At the HSE06 hybrid DFT level, ordered Na$_{0.5}$Li$_{0.5}$S (No. 194) ((0001) in-plane biaxial strain of +2.25%, no out-of-plane cell relaxation) shows a calculated E$_g$^dir of 2.123 eV.

According to r2SCAN meta-GGA, pyrochlore AgTaO$_3$ has a calculated E$_g$^dir of 1.960 eV.

According to GW (G0W0@PBE), hexagonal CrSi$_2$ (+2.4% axial strain along [0001] at fixed cross-section) has a calculated E$_g$^dir of 0.740 eV. Experimentally, unstrained CrSi2 (P6222) has a smallest direct gap of 0.67 eV (optical absorption).

At the DFT (PBE) level, the gold bismuth sulfide AuBiS$_2$ (No. 187) shows a calculated E$_g$^dir of 1.558 eV.

At the PBE0 level, the aluminum niobium oxide AlNbO$_4$ (No. 60) (-2.4% isotropic strain within the (001) plane) shows a calculated E$_g$^dir of 5.112 eV.

At the DFT (PBEsol) level, wurtzite GaN (P63mc) shows a calculated E$_g$^dir of 1.895 eV. When it is measured, the band gap is 3.4 eV (wurtzite, optical).

According to HSE06@PBE, GeSi3 (R3m) (+1.5% biaxial strain in the (0001) plane, other dimensions held) has a calculated E$_g$^dir of 1.446 eV.

According to B3PW91, the gallium arsenide GaAs (No. 216) (fixed GaP cell) has a calculated E$_g$^dir of 2.246 eV. Measurements on unstrained GaAs (cubic, F-43m) find a band gap of 1.4 eV (298 K).

According to DFT (PBE), a 2D form of HfSSe (fixed PtSSe cell) has a calculated E$_g$^dir of 1.594 eV.

According to WC, NaInClI (No. 123) has a calculated E$_g$^dir of 0.784 eV.

At the GW (G0W0@PBE) level, 3C-SiC shows a calculated E$_g$^dir of 5.623 eV. Experimentally, it has a smallest direct gap of 6.0 eV (3C, 298 K).

According to GFN1-xTB (tight binding), ordered Ge$_{0.125}$Si$_{0.875}$C (No. 156) (uniaxial [0001] strain of -2.25%) has a calculated E$_g$^dir of 3.122 eV.

According to HSE06@PBE, In5AlP4As2 (P3m1) (-1% biaxial strain in the (0001) plane) has a calculated E$_g$^dir of 1.128 eV.

According to r2SCAN meta-GGA, a 2D form of WPCl has a calculated E$_g$^dir of 1.064 eV.

According to GW (G0W0@PBE), BiSbO4 (Cmmm) (+2.4% uniaxial strain along [010]) has a calculated E$_g$^dir of 2.797 eV.

At the HSE06 hybrid DFT level, CuInSSe (R3m) (+1% uniaxial strain along [11-20]) (remark: doubtful: the step to a band edge, which was taken from another method's bands, may not hold here) shows a calculated E$_g$^dir of 0.261 eV. In experiments on unstrained CuInSSe (alloy, I-42d), the band gap is 1.2 eV.

According to HSE06@PBE, InAlN2 (P3m1) (+2% biaxial strain in the (11-20) plane) has a calculated E$_g$^dir of 1.756 eV. Experiment gives Al0.5In0.5N (alloy, wurtzite, P63mc) an optical gap of 2.56 eV (film, sputtered on sapphire, degenerate n-type 10^20-10^21 cm-3, Burstein-Moss shifted).

At the HSE06@PBE level, RbAu3Se2 (P-3m1) (+2.4% biaxial strain in the (0001) plane) shows a calculated E$_g$^dir of 2.521 eV.

At the HSE06@PBE level, Ge$_2$Y$_2$Te$_5$ (No. 164) (-3% isotropic strain within the (0001) plane) shows a calculated E$_g$^dir of 1.257 eV.

At the DFT (PBEsol) level, YNbO4 (P2/c) shows a calculated E$_g$^dir of 3.666 eV. Experiment gives YNbO4 (C2/c) a band gap of 4.1 eV.

At the DFT (PBE) level, the barium hafnium titanium oxide Ba$_3$HfTi$_2$O$_9$ (No. 25) shows a calculated E$_g$^dir of 2.546 eV.

At the PBE0 level, ordered Sn$_{0.2}$Si$_{0.8}$C (No. 119) (+0.75% isotropic strain within the (001) plane) shows a calculated E$_g$^dir of 2.817 eV.

At the DFT-LDA level, ordered Sc$_{0.25}$Al$_{0.75}$N (No. 156) shows a calculated E$_g$^dir of 2.914 eV.

According to HSE06 hybrid DFT, ferroelectric LiNbO$_3$ (uniaxial [11-20] strain of +1.6%) has a calculated E$_g$^dir of 4.832 eV. In the lab, unstrained LiNbO3 (R3c) shows a smallest direct gap of 3.8 eV (single crystal, optical absorption).

According to r2SCAN+D3(BJ), tetragonal GeO$_2$ ((100) in-plane biaxial strain of +2%, no out-of-plane cell relaxation) has a calculated E$_g$^dir of 1.738 eV. In the lab, unstrained GeO2 (rutile, P42/mnm) shows a band gap of 4.68 eV (10 K, optical absorption).

At the PBE+U level, the lithium titanium oxide Li$_8$TiO$_6$ (No. 148) shows a calculated E$_g$^dir of 3.802 eV.

According to B3PW91, the potassium indium selenide KInSe$_2$ (No. 115) has a calculated E$_g$^dir of 2.167 eV. Experimentally, KInSe2 (C2/c) has an optical gap of 2.71 eV (at an unstated temperature, from a Tauc plot of absorption, on a film).

At the SCAN level, ScAlN$_2$O$_8$ (No. 5) shows a calculated E$_g$^dir of 4.449 eV.

At the GW (G0W0@PBE) level, ordered Hf$_{0.5}$Zr$_{0.5}$O$_2$ (No. 119) shows a calculated E$_g$^dir of 6.148 eV.

At the HSE06@PBE level, Cs2AlGaS4 (C2) (-2.4% biaxial strain in the (001) plane) shows a calculated E$_g$^dir of 4.423 eV.

According to HSE06@PBE, Li2ZrSO6 (R3) has a calculated E$_g$^dir of 5.196 eV.

At the HSE06@PBE level, CdSnGe$_2$O$_7$ (No. 5) shows a calculated E$_g$^dir of 3.842 eV.